Simulation summary

NbWC (space group P3m1), +1% uniaxial strain along [11-20] / vdW-DF-C09 / calculated energy gap 0.00 eV
monoclinic Ga4Al2P3As3 (space group Pm) / r2SCAN0 / calculated smallest direct gap 2.845 eV
L21 Ni2CuSn / rSCAN / density of states within about 0.2 eV of the Fermi energy 0.509 states/eV per atom / avg. Fermi velocity v_F 6.609 10⁵ m/s
trigonal Ag2AuSn intermetallic (space group P3m1), (0001) plane strained biaxially by +0.5% / PBEsol / mean atomic volume 18.9 Å³/atom
monoclinic PtNi2 intermetallic (space group P2_1/m), FM state / PBE / ΔE_f -0.05 eV per atom
CoCu (space group C2/m) / EAM (force field) / G_VRH 61.44 GPa / Hill-averaged Young's modulus 160.8 GPa / Poisson's ratio (Hill) 0.309 / longitudinal acoustic velocity (polycrystalline average) 5.001 km s⁻¹ / polycrystalline transverse sound velocity 2.629 km s⁻¹ / θ_D from the mean sound velocity 388.4 K
tetragonal calcium ruthenium trioxide (CaRuO3) (space group I4/mcm) / WC / magnetic moment per atom 0.07 μB per atom
orthorhombic TiIrCoNi intermetallic (space group Pmmm) / SevenNet-l3i5 (machine-learned potential) / lowest zone-center optical phonon frequency (negative if imaginary) 83.61 cm⁻¹
tetragonal sodium lithium fluoride (Na2Li3F5) (space group I4/mmm), (001) plane strained biaxially by -3% / PBE / calculated smallest direct gap 7.122 eV
trigonal Co2AuCu3Sn6 intermetallic (space group P312) / MACE-MPA-0 (machine-learned potential) (remark: without LO-TO splitting) / highest Γ-point phonon frequency 219 cm⁻¹
orthorhombic SnGe3Se4 (space group Cmmm) / PBEsol / ΔE_f -0.28 eV per atom
monoclinic zirconium tantalum niobium silicide (Zr2TaNbSi4) (space group P2/m), (100) plane strained biaxially by +2% / PBEsol / mean atomic volume 17.9 Å³/atom
orthorhombic bismuth niobium selenide (BiNbSe4) (space group Cmmm) / MACE-MPA-0 (machine-learned potential) / ΔE_f -0.36 eV per atom
Zn3PBi (space group Pmm2) / PBEsol / crystal density 6.718 g/cc / mean nearest-neighbour distance 2.508 Å / lattice constant a 3.896 Å / unit-cell edge length b 4.198 Å / c lattice constant 6.591 Å / ⟨d_NN⟩ (Bi site, 6-fold coordination) 2.796 Å
beta-diniobium nitride, (0001) plane strained biaxially by +1.2% / LDA / density of states within about 0.2 eV of the Fermi energy 0.398 states/eV per atom
tetragonal MnIrGa2 intermetallic (space group P4/mmm) / PET-OMat-S (machine-learned potential) / bulk modulus B 130 GPa
trigonal zirconium molybdenum nitride (ZrMoN2) (space group P3m1) / MS2 (remark: doubtful: it includes the strain energy of another functional's geometry) / ΔE_f -0.89 eV per atom
orthorhombic nickel chromate (NiCrO4) (space group Cmcm), under uniaxial strain of -0.5% in the [100] direction / PBEsol / mean atomic volume 11.1 Å³/atom [expt.: unstrained NiCrO4 (Cmcm): volume = 11.57 Å³/atom (diffraction)]
tetragonal silver indium chromium oxide (AgInCr2O8) (space group I-4), (001) plane strained biaxially by -0.8% / PBE (remark: doubtful) / mean atomic volume 11.9 Å³/atom
tetragonal zirconium hafnium oxide (Zr3HfO8) (space group P-4m2), (001) plane strained biaxially by +2.25% / PBE / calculated energy gap 3.70 eV
spinel cobalt(II,III) oxide / PBEsol (remark: not the ground state) / mean atomic volume 9.1 Å³/atom [expt.: volume = 9.37 Å³/atom (diffraction)]
trigonal iron(II) iodide (FeI2) (space group P-3m1), under uniaxial strain of +1% in the [11-20] direction / r2SCAN+rVV10 / lattice constant a 4.004 Å / c lattice constant 6.714 Å / crystal density 5.483 g/cc / mean nearest-neighbour distance 2.810 Å / minimum distance from I to its nearest neighbors 2.810 Å / maximum first-shell I–neighbour separation r_max 2.825 Å [expt.: unstrained FeI2 (CdI2 type, P-3m1): a = 4.04, c = 6.74 Å; unstrained FeI2 (P-3m1): density = 5.32 g/cm³]
CuPt-ordered Ga2AsSb (space group R3m), at 6 GPa / PBE / density of states within about 0.2 eV of the Fermi energy 0.016 states/eV per atom
SiO2 (space group P6222), +0.75% uniaxial strain along [1-100] / r2SCAN+D3(BJ) (remark: doubtful) / harmonic mean of the directional hole effective masses 2.416 m₀